[r2SCAN meta-GGA] Nd2AuP2O (C2/m): 44 component of the elastic stiffness tensor in Voigt notation = 31.1 GPa, 55 component of the elastic stiffness tensor in Voigt notation = 29.4 GPa, 66 component of the elastic stiffness tensor in Voigt notation = 24.5 GPa, 15 component of the elastic stiffness tensor in Voigt notation = -13.4 GPa, 25 component of the elastic stiffness tensor in Voigt notation = 4.4 GPa, 35 component of the elastic stiffness tensor in Voigt notation = 1.3 GPa
[r²SCAN with spin–orbit coupling] PtTe2S6 (C2/m): spin splitting of the valence band = 0.00 meV, VB spin-splitting coefficient α = 0.00 eV Å, spin-splitting energy ΔE (CB) = 0.00 meV, spin-splitting strength α in the conduction band = 0.00 eV Å
[r²SCAN+rVV10] Ba4U3S10 (I4/mmm): U spin moment magnitude (with SOC) = 1.68 μ_B
[r2SCAN meta-GGA] ordered Ba0.5Ca0.5B6 (Fm-3m): lightness in the CIE L*a*b* color space = 64, a* (CIELAB colour) = -3, b* = 0.00, chroma (C*ab) = 3
[r2SCAN meta-GGA] Sr2Cu5Al5 (Pmmm): heat of formation = -0.3 eV per atom
[r2SCAN meta-GGA] Ca2RhPd3Sb4 (P-4m2): reflectance at 450 nm = 36 %, reflectance at 550 nm = 46 %, reflectance at 633 nm = 59 %, reflectance at 650 nm = 61 %
[r2SCAN meta-GGA] Mg8NiSn2 (Immm): reflectance at 450 nm = 72 %, reflectance at 550 nm = 70 %, reflectance at 633 nm = 69 %, reflectance at 650 nm = 68 %
[r2SCAN meta-GGA] La3Hf2O4N3 (Imm2): oxygen 2p occupation number per atom = 4.8, barycentre of the filled part of the O 2p band referenced to the valence band edge Ev = -3.30 eV, nitrogen 2p occupation number per atom = 4.1, barycentre of the filled part of the N 2p band referenced to the valence band edge Ev = -1.76 eV
[r2SCAN meta-GGA] Co8Zn (I4/mmm): main component Vzz of the EFG tensor at Zn = -0.41 ×10²¹ V/m², ηQ(Zn) = 0.00, size of the Zn NMR quadrupolar coupling CQ = 1.21 MHz, highest ν_NQR(Zn) = 0.363 MHz
[HSE06 hybrid DFT] C16H11FO4 (P-1): calculated bandgap = 2.9 eV
[HSE06 hybrid DFT] matlockite-type BaClF (P4/nmm): calculated bandgap = 6.8 eV
[r2SCAN meta-GGA] CuZn5Ga (C2/c): volume = 15 Å^3/atom
[r²SCAN+U] Ni(OH)2 (Cm): CBM effective mass = 0.51 m_0
[r2SCAN meta-GGA] Sr2Pd4BiSb3 (P-4m2): mean net atomic charge of Sr from Bader analysis = 1.44 e, mean net atomic charge of Pd from Bader analysis = -0.66 e, mean net atomic charge of Bi from Bader analysis = 0.14 e, mean net atomic charge of Sb from Bader analysis = -0.13 e
[r2SCAN meta-GGA] BaZn9Al4 (I4/mcm): barium 5p occupation number per atom = 6.0, occupied Ba 5p band center relative to the Fermi level = -13.81 eV, zinc 3d occupation number per atom = 10, occupied Zn 3d band center relative to the Fermi level = -8.12 eV, aluminum 3p occupation number per atom = 3.2, occupied Al 3p band center relative to the Fermi level = -3.93 eV
[r²SCAN shifted to the HSE06 gap with spin–orbit coupling] olivine-type Li2ZnI4: direct optical absorption onset E_onset at 1 μm⁻¹ = 4.09 eV, calculated absorption edge offset above Eg = 0.12 eV, direct optical absorption onset E_onset at 10 μm⁻¹ = 4.73 eV, optical absorption coefficient for vertical transitions at a wavelength of 589 nm = 0.00 per μm, ideal PCE at 0.5 μm absorber thickness (direct transitions only) = 0.0 %
[r2SCAN meta-GGA] Fe2Pd3Cu (P4/mmm): relative change in magnetic moment per unit volumetric strain, (dM/M)/(dV/V) = 0.30, hydrostatic bulk modulus = 174 GPa
[r2SCAN meta-GGA] ZrNb4Ru5 (P4/mmm): ρ × λ (worst axis) = 14.3 ×10⁻¹⁶ Ω m², degree of transport spin polarisation = 7 %
[HSE06 hybrid DFT] Na3TbAc2S6 (C2/m) (remark: 4f levels left out): calculated smallest direct gap = 3.54 eV, bandgap calculated with spin–orbit coupling (SOC) = 3.39 eV, calculated minimum vertical band gap in the presence of SOC = 3.51 eV
[r²SCAN+U] K2NpHfO6 (Fm-3m): volume = 14 Å^3/atom
[HSE06 hybrid DFT] Ag2SeBr8 (P-1): calculated smallest direct gap = 1.85 eV, bandgap calculated with spin–orbit coupling (SOC) = 1.66 eV
[r²SCAN+rVV10 shifted to the HSE06 gap] B1 BaS: static refractive index n(0) = 2.10, ε_inf = 4.40, optical constant n at 589 nm = 2.19, Abbe value = 14, direct optical absorption onset E_onset at 1 μm⁻¹ = 3.25 eV, calculated absorption edge offset above Eg = 0.13 eV; vs experiment: refractive index = 2.155 (at 589 nm), electronic permittivity = 4.5 (rock-salt)
[r²SCAN+U] Na2InVF8 (Cmmm): mean V spin moment together with the spin it induces in its surroundings = 2 μ_B
[r²SCAN+rVV10] C3H6N4O5 (P21/c): carbon 2p occupation number per atom = 2.7, barycentre of the filled part of the C 2p band referenced to the valence band edge Ev = -5.39 eV, hydrogen 1s occupation number per atom = 0.7, barycentre of the filled part of the H 1s band referenced to the valence band edge Ev = -5.03 eV, oxygen 2p occupation number per atom = 4.4, barycentre of the filled part of the O 2p band referenced to the valence band edge Ev = -2.77 eV